Simulation summary

Within rVV10, WNbS<sub>4</sub> (space group P-6m2) is found to have an incompressibility of 57 GPa.

Within GGA-PBEsol, tetragonal potassium chromium trifluoride is found to have an a of 5.828 Å, a c-axis length of 8.246 Å, a mass density of 3.512 g/cm³ and an average nearest-neighbor distance ⟨d<sub>NN</sub>⟩ of 2.228 Å. When KCrF3 (I4/mcm) is measured, a = 4.274 Å (tetragonal distorted perovskite).

TiBaGe (space group P4/nmm) (+1.6% biaxial strain in (001), no Poisson relaxation) was studied in revPBE, where its electronic DOS in a window of about ±0.2 eV centered on the Fermi energy equals 1.169 states/eV per atom.

Mg2Cd3O5 (space group Imm2) (on the lattice of Mg2Cu3O5) was studied in r²SCAN, where its average nearest-neighbor distance ⟨d<sub>NN</sub>⟩ equals 1.903 Å and its ⟨d⟩ from the Cd site to its 4 NNs equals 2.061 Å.

Within MACE-MPA-0 (machine-learned potential), ZnCuMg<sub>2</sub>O<sub>4</sub> (space group Amm2) is found to have an incompressibility of 107 GPa.

Within PW91, Zn<sub>2</sub>SeTe (space group P3m1) (at 2 GPa) (remark: without LO-TO splitting) is found to have an ω<sub>max</sub>(Γ) of 236 cm^-1.

Within DFT-LDA, Co<sub>7</sub>Ge<sub>2</sub>Si<sub>2</sub> (space group P3m1) ((10-10) biaxial strain, ε = +2%) is found to have a volume per atom of 11.3 A^3/atom.

Within GGA-PBE, In<sub>5</sub>Cu<sub>2</sub> (space group I4/mmm) (at 6 GPa) is found to have an electronic DOS in a window of about ±0.2 eV centered on the Fermi energy of 0.418 states/eV per atom.

Within r²SCAN, BaSrNb2O6 (space group P4/mmm) is found to have a ΔH<sub>f</sub> of -3.10 eV/atom.

Within rigid-ion Morse (force field), rutile titanium dioxide (space group P4<sub>2</sub>/mnm) ([100], [001] shear strain component = +0.75%) is found to have an energy relative to the unstrained structure of 0.248 meV/atom and a stress in shear of 1.011 GPa.

Within SevenNet-l3i5 (machine-learned potential), Hf3Zr2Si4N (space group R3m) (remark: doubtful: it relaxed to a cell whose proportions differ from the given one's by over 8%) is found to have an incompressibility of 155 GPa.

CaF2 (space group Fm-3m) was studied in GW (G0W0 from PBE), where its calculated minimum vertical band gap equals 10.98 eV. In the lab, CaF2 (Fm-3m) shows a smallest direct gap of 12.1 eV (far-UV reflectance).

Ta<sub>2</sub>ZrC<sub>3</sub> (space group C2/m) was studied in MACE-MPA-0 (machine-learned potential), where its ΔH<sub>f</sub> equals -0.78 eV/atom.

Within PBE+D3(BJ), GaBNP (space group P-6m2) (+1% biaxial strain in (0001), no Poisson relaxation) is found to have an average nearest-neighbor distance ⟨d<sub>NN</sub>⟩ of 1.866 Å, a distance from boron to the closest atom in its first coordination shell of 1.866 Å and a longest B–neighbour distance in the first coordination sphere of 1.866 Å.

Within r²SCAN, SnSi<sub>4</sub>Ge<sub>5</sub> (space group I-4m2) (+2% strain applied along the [001] axis) is found to have a calculated VBM–CBM gap of 0.50 eV.

Within GGA-PBE, PtZrSi (space group F-43m) (remark: doubtful: it includes the strain energy of another functional's geometry) is found to have a ΔH<sub>f</sub> of -1.02 eV/atom.